At the GGA-PBEsol level, dizirconium silicide (space group No. 140) shows an atomic volume of 18.8 Å^3/atom. Measurements on it find a volume of 19.29 Å³/atom (diffraction).
According to LDA, AlBSb2 (space group No. 115) has an atomic volume of 22.8 Å^3/atom.
According to LDA, CaRu2GeP (space group No. 42) has an atomic volume of 16.3 Å^3/atom.
According to PET-OMAD-S (machine-learned potential), Sc2HfSnC (space group No. 123) has an atomic volume of 17.9 Å^3/atom.
According to r²SCAN, HgZn4SeTe4 (space group No. 8) has an atomic volume of 28.5 Å^3/atom.
At the GGA-PBEsol level, NaAg4Cl5 (space group I4/mmm) (+1.5% uniaxial strain along [001]) shows an atomic volume of 20.6 Å^3/atom.
At the r²SCAN level, delafossite YCuO2 (space group R-3m) (-1% uniaxial strain along [11-20]) shows an atomic volume of 15.2 Å^3/atom.
According to vdW-DF2, Mg2AsCl (space group No. 123) has an atomic volume of 22.5 Å^3/atom.
According to OFR2, TiCuZnAl (space group No. 216) has an atomic volume of 13.9 Å^3/atom.
At the HSE12 level, Ba2LaBiO6 (space group No. 12) (-3% uniaxial strain parallel to [010]) shows an atomic volume of 16.5 Å^3/atom.
At the r²SCAN level, CsGaAsH (space group No. 156) shows an atomic volume of 24.6 Å^3/atom.
According to SCAN, MgScNO (space group No. 123) (-2.4% uniaxial strain parallel to [001]) has an atomic volume of 10.4 Å^3/atom.